Calculated properties

Q: What does DFT (r2SCAN) give for ordered Mg0.75Zn0.25O (space group Pm-3m, #221) (under biaxial strain of -1% in the (001) plane)?
A: The density is 4.531 g/cc, the mean nearest-neighbour (NN) spacing is 2.088 Å, the minimum first-shell coordination distance d_min of O is 2.088 Å, the longest O bond length in the first coordination shell is 2.125 Å and the lattice strain perpendicular to the (001) planes is 0.767 %.

Task: estimate the DFT (r2SCAN) result for V3W5 (space group Im-3m, #229) (under biaxial strain of +1.5% in the (110) plane).
Answer: density 14.78 g/cc, mean nearest-neighbour (NN) spacing 2.668 Å, minimum first-shell coordination distance d_min of W 2.668 Å, longest W bond length in the first coordination shell 2.721 Å and lattice strain perpendicular to the (110) planes -1.460 %

Task: estimate the DFT (r2SCAN) result for NbAs (space group R3m, #160).
Answer: density 7.811 g/cc, mean nearest-neighbour (NN) spacing 2.624 Å, cell length a 3.477 Å, unit-cell parameter c 20.45 Å and avg. NN distance at the Nb site (6 neighbors) 2.633 Å
When NbAs (tetragonal, I41md) is measured, the density is 7.93 g/cm³.

Task: estimate the DFT (r2SCAN) result for Ga2AlIn2N5 (space group R3m).
Answer: density 6.039 g/cc, mean nearest-neighbour (NN) spacing 1.979 Å, cell length a 3.295 Å, unit-cell parameter c 40.89 Å and avg. NN distance at the N site (4 neighbors) 2.030 Å

Task: estimate the hybrid DFT (HSE06) result for K2HgSe (space group Fm-3m).
Answer: density 4.586 g/cc, mean nearest-neighbour (NN) spacing 3.478 Å, cell length a 8.032 Å and avg. NN distance at the K site (8 neighbors) 3.478 Å

Q: What does hybrid DFT (HSE06) give for ZnGaAlO4 (space group I-4, #82)?
A: The density is 4.286 g/cc, the mean nearest-neighbour (NN) spacing is 1.811 Å, the cell length a is 4.495 Å, the unit-cell parameter c is 8.669 Å and the mean nearest-neighbour (NN) distance of oxygen for a coordination number of 3 is 1.866 Å.

Q: What does hybrid DFT (HSE06) give for HfS2 (space group Pnma)?
A: The density is 7.590 g/cc, the mean nearest-neighbour (NN) spacing is 2.631 Å, the cell length a is 6.770 Å, the lattice parameter b is 3.861 Å, the unit-cell parameter c is 8.123 Å and the first-shell ⟨d⟩ at the S site is 2.647 Å.
Measurements on HfS2 (hexagonal, P-3m1) find a density of 6.03 g/cm³ (theoretical density).

Task: estimate the DFT (r2SCAN) result for VHfNbC3 (space group P-3m1, #164).
Answer: density 9.133 g/cc, mean nearest-neighbour (NN) spacing 2.192 Å, cell length a 3.144 Å, unit-cell parameter c 15.22 Å and avg. NN distance at the Nb site (6 neighbors) 2.224 Å

Q: What does DFT (r2SCAN) give for Hf2TiSnC4 (space group P3m1, #156)?
A: The density is 7.840 g/cc, the mean nearest-neighbour (NN) spacing is 2.107 Å, the cell length a is 3.576 Å, the unit-cell parameter c is 10.93 Å and the avg. NN distance at the Sn site (4 neighbors) is 2.210 Å.

Q: What does DFT (r2SCAN) give for Nb3Fe2Pd (space group P4/mmm)?
A: The density is 9.052 g/cc and the mean nearest-neighbour (NN) distance of niobium for a coordination number of 8 is 2.721 Å.

Task: estimate the DFT (PBEsol) result for NaC2Se2 (space group C2/m, #12).
Answer: density 2.785 g/cc, mean nearest-neighbour (NN) spacing 1.913 Å, cell length a 14.32 Å, lattice parameter b 8.154 Å, unit-cell parameter c 4.369 Å and lattice parameter β (conventional cell) 106.7 deg

Q: What does hybrid DFT (HSE06) give for Cd4SnS5 (space group Imm2, #44)?
A: The density is 4.481 g/cc, the mean nearest-neighbour (NN) spacing is 2.569 Å, the cell length a is 4.177 Å, the lattice parameter b is 21.77 Å, the unit-cell parameter c is 5.939 Å and the avg. NN distance at the S site (4 neighbors) is 2.604 Å.

Task: estimate the hybrid DFT (HSE06) result for KAgZn3S2O2 (space group Cm, #8).
Answer: density 4.701 g/cc, mean nearest-neighbour (NN) spacing 2.196 Å, cell length a 12.05 Å, lattice parameter b 3.852 Å, unit-cell parameter c 8.769 Å and lattice parameter β (conventional cell) 130.4 deg

Q: What does DFT (r2SCAN) give for YPt2B2C (space group I4/mmm, #139)?
A: The density is 11.05 g/cc, the mean nearest-neighbour (NN) spacing is 1.933 Å, the cell length a is 3.777 Å, the unit-cell parameter c is 10.80 Å and the avg. NN distance at the Pt site (4 neighbors) is 2.253 Å.
In the lab, YPt2B2C (I4/mmm) shows a = 3.79, c = 10.71 Å.

Q: What does DFT (PBEsol) give for TiTaSi2 (space group P2/m, #10)?
A: The density is 7.848 g/cc, the mean nearest-neighbour (NN) spacing is 2.705 Å, the cell length a is 4.629 Å, the lattice parameter b is 2.841 Å, the unit-cell parameter c is 4.910 Å and the lattice parameter β (conventional cell) is 111.0 deg.

Q: What does hybrid DFT (HSE06) give for LiMgHgP (space group F-43m, #216)?
A: The density is 5.994 g/cc, the mean nearest-neighbour (NN) spacing is 2.870 Å, the cell length a is 6.628 Å and the avg. NN distance at the P site (8 neighbors) is 2.870 Å.